Simulation summary

monoclinic Cr2O8Pt (C2/m) by r2SCAN+rVV10 => exfoliation energy (E_exf) 20.1 meV/Å^2
Ag2GeO3 (P212121), interstitial H by the study of a defect (r2SCAN, against HSE06's band edges) => energy of formation of the defect with the Fermi energy at the gap centre, in the growth limit that favours it 0.66 eV
orthorhombic TaW3 (Immm), iron in an interstitial position by DFT (r2SCAN) (remark: with the framework broken) => interstitial iron binding energy -6.58 eV
monoclinic AgInSTe (Cc) by hybrid DFT (HSE06) => computed band-gap energy 1.15 eV
tetragonal Ni2PrSi2 (103) (I4/mmm), no spin by DFT (r2SCAN) => specific surface energy 1.39 J m⁻²
orthorhombic Ba4CoNbO8 (Cmmm) by DFT (r2SCAN) => mean atomic volume 15.8 Å3/atom
orthorhombic AlLa3Ni3 (010) (Cmcm), no spin by DFT (r2SCAN) => electron work function 2.14 eV
rhombohedral Gd6O12W (R-3), ion: O, by: vacancy, directions: 3 by a learned potential (on structures that it relaxed and DFT didn't) => 3D percolation barrier for oxygen vacancy hopping, computed with a machine-learning force field (MLFF) 0.98 eV
Hg3Cd8RuTe12 (P1) by r2SCAN+rVV10 => max. atomic moment 1.33 μB, volume magnetization μ_0M 0.03 T, FM stabilisation energy against the most favourable competing order 10 meV per magnetic atom
cubic AcIr2 (Fd-3m) by DFT (r2SCAN) => bulk elastic modulus 172 GPa
orthorhombic BeGeN2 (Pna21) by hybrid DFT (HSE06) => computed minimum vertical gap between the valence and conduction bands 5.10 eV, computed E_g^SOC 5.09 eV, mass density 4.99 g/cm^3, ΔE vs. competing phases -150 meV atom⁻¹ [experimental value: BeGeN2 (Pmc21): band gap 4.9 eV (powder, diffuse reflectance)]
triclinic CaGeO5Zr (P-1) by hybrid DFT (HSE06) => computed band-gap energy 5.67 eV
monoclinic Br48Sb15Y (10-1) (Cm) by r2SCAN+rVV10 => specific surface energy 0.18 J m⁻²
monoclinic lutetium molybdate (021) (C2/c) by DFT (r2SCAN) (remark: perhaps lowered by a distortion) => specific surface energy 0.56 J m⁻²
Zr2AlSi (Amm2) by r2SCAN, quasi-harmonic to first order => axial thermal expansivity (1/c)(dc/dT) at room temperature from the r2SCAN meta-GGA 8.2 ×10⁻⁶ K⁻¹
tetragonal MoNZr (001) (P4/nmm), sites: 1 by RPA, on RPBE's structures => H adsorption energy (RPA) 0.61 eV
triclinic In2S5Te (P1) by an optimally tuned hybrid (PBE-based, with a spin-orbit correction) => offset of the lowest direct gap above the band gap, calculated with the optimally tuned hybrid 0.19 eV
Ba2TmGaSe5 (Cmc21) by DFT (r2SCAN) => mean atomic volume 29.4 Å3/atom
rhombohedral Pd4Zr3 (R-3), carbon in an interstitial position by DFT (r2SCAN) => interstitial carbon binding energy -0.13 eV, ΔV on adding one C atom 5.6 Å³, Δμ_tot of the cell upon incorporation of a single C atom 0.00 μB
monoclinic Au2CoO5 (C2) by DFT (r2SCAN) => bulk elastic modulus 108 GPa
tetragonal NiP2Tb (I-4m2) by DFT (r2SCAN) => mass density 6.98 g/cm^3, ΔE vs. competing phases 28 meV atom⁻¹, DOS at the Fermi level 0.31 per eV per atom
cubic Cu4F12Sr (Im-3) by DFT (r2SCAN) => max. atomic moment 0.94 μB, volume magnetization μ_0M 0.00 T, modulus of the electron spin polarization P(E_F) 0.00 %
monoclinic As2BRb3 (001) (C2/c) by DFT (r2SCAN) => specific surface energy 0.24 J m⁻²
pyrochlore Ca2Ir2O7 by r2SCAN+rVV10 => bulk elastic modulus 179 GPa
triclinic Ag2HgSe3SnTe (P1) by DFT (r2SCAN) (remark: without spin-orbit coupling) => computed band-gap energy 0.06 eV
Nb16Mo8Cr8H (Amm2), no spin by DFT (r2SCAN) => mass density 8.78 g/cm^3, atomization energy per atom 5.29 eV per atom, DOS at the Fermi level 0.559 per eV per atom
Tl2CdGeS4 (I-42m) by r2SCAN+rVV10 => bulk elastic modulus 36 GPa
alpha-V2O5 (Pmmn) by r2SCAN+U => surface oxygen vacancy formation energy 1.89 eV
monoclinic O7Si2SrZr (P21/c) by PBE0 => computed band-gap energy 7.55 eV
Fe4Co5 (I4/mmm), (107) surface by DFT (r2SCAN) => specific surface energy 2.83 J m⁻²
rhombohedral Co4Ga3Ge (01-12) (R3) by DFT (r2SCAN) => specific surface energy 1.71 J m⁻²
rhombohedral In2O6SnZn (R3) by DD-r2SCANH with spin-orbit coupling => computed band-gap energy 3.91 eV